Experiment gives Na2UO4 (Pccn) a volume of 14.49 Å³/atom (diffraction). sodium monouranate in No. 56 was studied in DFT-r2SCAN, where its atomic volume equals 14.9 Å3/atom.
Within DFT-r2SCAN, Sr3Pd2Sn7 in Cmmm is found to have a plasma energy of 4.42 eV, an rms electron group velocity at EF of 6.76 ×10⁵ m/s, a ρ0λ product of 17.8 ×10⁻¹⁶ Ω m², a ħω_p,min of 2.83 eV, an ωp,max of 5.10 eV and a best-axis ρλ of 13.7 ×10⁻¹⁶ Ω m².
Within DFT-r2SCAN, Au3Sb2 in P-3m1 is found to have a mean Bader basin volume V_Bader of Au of 23.4 Å³ and a mean Bader basin volume V_Bader of Sb of 21.7 Å³.
Within r²SCAN+rVV10, Ag1 In1 S1 Se1 in No. 24 is found to have a crystallographic density Dx of 5.37 g/cm3.
Within DFT-r2SCAN, YNi2Sn in P63/mmc is found to have a bulk elastic modulus of 108 GPa.
Within DFT-r2SCAN, Y2NiRhAl in Imm2 is found to have a shear modulus of 34.0 GPa, an elastic modulus (E) of 92.0 GPa, a Poisson's ratio of 0.35, a crystallographic density Dx of 6.28 g/cm3, a bulk modulus of 104 GPa and a universal anisotropy factor AU of 0.92.
Within r²SCAN+rVV10, C15H12N4S in No. 2 is found to have an E_above_hull of 272 meV atom⁻¹, an energy of cohesion of 5.11 eV/atom and a crystallographic density Dx of 1.39 g/cm3.
Ge2 Tc4 Th1 in No. 65 was studied in DFT-r2SCAN, where its real part of the dielectric function at 633 nm equals 21 and its optical dielectric constant (imaginary part, 633 nm) equals 26.
Ag1 Pt6 Rh1 in No. 123 was studied in DFT-r2SCAN, where its Vzz(Rh) equals -1.57 ×10²¹ V/m², its rhodium electric field gradient (EFG) asymmetry parameter equals 0.00, its Vzz(Ag) equals 1.63 ×10²¹ V/m² and its silver electric field gradient (EFG) asymmetry parameter equals 0.00.
CdSbAsO6 in P-31c was studied in DFT-r2SCAN, where its atomic volume equals 11.9 Å3/atom.
ordered Hf0.5Zr0.5Ru in No. 225 was studied in DFT-r2SCAN, where its elastic tensor component C11 equals 388 GPa, its elastic tensor component C12 equals 108 GPa and its elastic tensor component C44 equals 78.5 GPa.
Within DFT-r2SCAN, Rb2CrH5 in P4/mmm is found to have a first-neighbor distance r(Cr–H) of 1.74 Å and a first-neighbor distance r(Rb–H) of 2.92 Å.
Cd1 Cu2 S2 Se2 Si1 in No. 42 was studied in r²SCAN shifted to the HSE06 gap, where its long-wavelength refractive index equals 2.61, its optical permittivity ε_opt equals 6.83, its real refractive index (589 nm) equals 2.89, its Δn(λ → ∞) equals 0.076, its birefringence (λ = 589 nm) equals 0.148 and its direct-transition absorption onset at α = 1 × 10⁴ cm⁻¹ equals 1.96 eV.
Within r²SCAN+rVV10, RbNa5Te3 in Cmcm is found to have a formation enthalpy of -1.10 eV/atom.
Within r²SCAN shifted to the HSE06 gap, Ba1 O6 U1 Zr1 in No. 163 is found to have a long-wavelength refractive index of 1.93, an optical permittivity ε_opt of 3.72, a real refractive index (589 nm) of 1.97, a Δn(λ → ∞) of 0.144, a birefringence (λ = 589 nm) of 0.159 and a νd of 30.
Within r²SCAN+U, F5 Ni1 Pd1 in No. 2 is found to have an elastic tensor component C45 of 13.3 GPa, an elastic tensor component C46 of 0.7 GPa and an elastic tensor component C56 of 8.3 GPa.